When rhombohedral KPaF$_6$ [R$\bar{3}$] is calculated with r2SCAN, the ρ$_{calc}$ is 5.01 g/cm^3, the decomposition energy ΔE$_d$ (compound minus competing phases) is 18 meV atom⁻¹ and the atomisation energy per atom is 5.41 eV per atom. When ScSbO4 [Cmmm] is calculated with r2SCAN, the ρ$_{calc}$ is 5.38 g/cm^3, the decomposition energy ΔE$_d$ (compound minus competing phases) is -83 meV atom⁻¹ and the atomisation energy per atom is 5.54 eV per atom. We ran r2SCAN on rhombohedral RbLiPb$_2$Te$_3$ [R3m] and found that its net spin moment is 0.00 Bohr magnetons per atom. As measured, ThSi2 (P6/mmm) has a volume of 20.38 Å³/atom (diffraction). When ThSi2 [P6/mmm] is calculated with r2SCAN, the atomic volume is 20.4 Å³/atom. When rhombohedral Ba$_2$BiSbO$_6$ [R$\bar{3}$] is calculated with a calculation of effective masses (r2SCAN on HSE06's structure, without spin-orbit coupling), the magnitude of the exchange splitting of the valence band edge is 0.00 eV. When tetragonal NaPb$_2$Sn [P4/mmm] is calculated with PBE, the atomic volume is 29.2 Å³/atom. We ran r2SCAN on rhombohedral La$_2$CO [R$\bar{3}$m] and found that its net spin moment is 0.00 Bohr magnetons per atom. We ran r2SCAN+rVV10 on tetragonal BaBiPo$_2$Te [P4/nmm] and found that its net spin moment is 0.00 Bohr magnetons per atom. When RhI3 [P-1] is calculated with r2SCAN+rVV10, the electron effective mass m* is 0.99 m₀. When tetragonal Ba$_2$Mg [I4/mcm] is calculated with r2SCAN, the maximum local magnetic moment is 0.19 μB, the magnetisation μ$_{0M}$ is 0.03 T, the Fermi-level spin polarization magnitude is 13 % and the energy gain of the FM state over the most stable alternative spin configuration is 35.5 meV per magnetic atom. We ran the Wannier-Mott model (on r2SCAN's masses and permittivity) on cubic Cs$_2$LiInCl$_6$ [Fm$\bar{3}$m] and found that its E$_b$ (Wannier-Mott) is 0.580 eV and its Wannier-Mott exciton radius is 4.2 angstrom. When orthorhombic BaGa$_2$Se$_4$ [Cccm] is calculated with HSE06, the calculated minimum direct band gap is 2.92 eV. We ran r2SCAN on tetragonal Y$_2$IrH$_2$ [I4/mmm] and found that its ρ$_{calc}$ is 8.27 g/cm^3, its decomposition energy ΔE$_d$ (compound minus competing phases) is 14 meV atom⁻¹, its atomisation energy per atom is 4.82 eV per atom and its density of states at the Fermi level is 0.28 per eV per atom. We ran PBEsol on SrMg3Tl [P4/nmm] and found that its net spin moment is 0.00 Bohr magnetons per atom. When HfZrAsBr2 [P3m1] is calculated with r2SCAN+rVV10, the ρ$_{calc}$ is 6.90 g/cm^3, the decomposition energy ΔE$_d$ (compound minus competing phases) is 78 meV atom⁻¹, the atomisation energy per atom is 5.04 eV per atom and the density of states at the Fermi level is 0.32 per eV per atom. When Na3BaSrN [P3m1, trigonal] is calculated with r2SCAN, the net spin moment is 0.00 Bohr magnetons per atom. When BaRhH2 [P4/mmm] is calculated with r2SCAN, the atomic volume is 14.6 Å³/atom. When NbMnGe [P-62m] is calculated with r2SCAN, the ρ$_{calc}$ is 7.93 g/cm^3, the decomposition energy ΔE$_d$ (compound minus competing phases) is -58 meV atom⁻¹, the atomisation energy per atom is 4.95 eV per atom and the density of states at the Fermi level is 0.57 per eV per atom. We ran r2SCAN+rVV10 on orthorhombic Rb$_2$PdTe$_2$ [Immm] and found that its net spin moment is 0.00 Bohr magnetons per atom. When rhombohedral Bi$_2$In$_2$Te$_2$Se$_3$ [R$\bar{3}$m] is calculated with HSE06, the calculated minimum direct band gap is 0.16 eV. When monoclinic Li$_2$Ti$_6$O$_{13}$ [C2/m] is calculated with HSE06 (remark: without LO-TO splitting), the top zone-centre optical mode is 958 cm^-1. We ran r2SCAN on cubic ZnS (temperature: 900, doping: 20) and found that its inertial (conductivity) effective mass at 900 K with 10²⁰ electrons/cm³ is 0.27 m₀, its complexity factor (n-type, 10²⁰ carriers/cm³, 900 K) is 0.7, its maximum n-type power factor along the best axis at 900 K (τ = 10 fs) is 8.7 μW/(cm K²), its hole m*$_{cond}$ at p = 10²⁰ cm⁻³ and 900 K is 0.83 m₀, its N$_v$*K* for holes (p = 10²⁰ cm⁻³, T = 900 K) is 4.5 and its maximum p-type power factor along the best axis at 900 K (τ = 10 fs) is 86.9 μW/(cm K²). We ran r2SCAN on BaFe2Se4 [I4/m] and found that its atomic volume is 26.1 Å³/atom. We ran r2SCAN+rVV10 on tetragonal La$_2$Bi [I4/mmm] and found that its calculated E$_g$ is 0.00 eV.